Computed values

1. SrNb6O16 (Amm2): DFT-r2SCAN mass per unit volume 5.04 g/cc, energy relative to competing phases 19 meV per atom, E_coh 6.70 eV/atom
2. NaNbS2 (P63/mmc): DFT-r2SCAN rigidity modulus 54 GPa, Young's modulus of elasticity 133 GPa
3. cubic perovskite BaGeO3 (211) surface: r2SCAN+rVV10 E_surf 0.7 J/m^2
4. Ba2LuGa3O8 (P4/mmm): r2SCAN+rVV10 volume per atom 13 Å³ per atom
5. AgCuMgSiTe4 (I-4): r2SCAN+rVV10 K0 50 GPa
6. MgNiTi3SnO10 (P-1): DFT-HSE06 volume per atom 11 Å³ per atom
7. CHP (R3m), (11-20) surface: r2SCAN+rVV10 E_surf 1.1 J/m^2
8. SrCaBe4Al4N8 (P4/m): an estimate of Ce³⁺'s light (PBEsol ΔSCF and a learned potential's force constants) estimated Ce³⁺ Stokes shift 0.17 eV, predicted full width at half maximum of each of the two Ce³⁺ emission sub-bands at 300 K 173 meV
9. NiCuZn2 (P4/mmm): DFT-r2SCAN rigidity modulus 43 GPa, Young's modulus of elasticity 118 GPa
10. ordered SrTe0.2Se0.8 (R-3m), neutral missing selenium atom (V(Se)): r2SCAN+rVV10 total magnetic moment difference (cell with one vacancy minus perfect cell) 0.00 μB
11. HfTi2O6 (Fddd): DFT-r2SCAN heat of formation -3.4 eV/atom
12. Tl2Pb2O3 (R-3m): vdW-DF3-opt2 volume per atom 20 Å³ per atom
13. LiSbF6 (R-3): DFT-r2SCAN mass per unit volume 3.96 g/cc, energy relative to competing phases -151 meV per atom, E_coh 3.92 eV/atom
14. MgSi2B12 (Cmc21): DFT-r2SCAN rigidity modulus 143 GPa, Young's modulus of elasticity 337 GPa
15. Cu6Sn4Si6P12S (I-43m): r2SCAN+rVV10 magnetic moment per atom 0.0 μB per atom
16. GdCu8Cd3GaGe3Te4Se12 (Pm): DFT-r2SCAN volume per atom 24 Å³ per atom
17. AgAlSnSe4 (Imma), Be on Al's site: the study of a defect (r2SCAN, along one configuration coordinate) width of the acceptor-related luminescence band at room temperature 0.18 eV
18. Sn2Nb2O7 (Pbcn): DFT-HSE06 computed min. direct gap 2.87 eV, mass per unit volume 5.26 g/cc
19. CaPd3O7 (R-3): DFT-HSE06 computed min. direct gap 2.71 eV
20. BaSb2O6 (P-31m): DFT-HSE06 computed bandgap 4.8 eV
21. Y2MgSiO6 (P21/c): DFT-r2SCAN volume per atom 10 Å³ per atom
22. Ag5CuV2O8 (P1): DFT-HSE06 computed bandgap 1.7 eV
23. Li2GaRhTi2O8 (Cmc21): DFT-r2SCAN rigidity modulus 84 GPa, Young's modulus of elasticity 215 GPa
24. BaLaPd4GeSi3 (10-2) surface (P21/m): DFT-PBEsol E_surf 1.1 J/m^2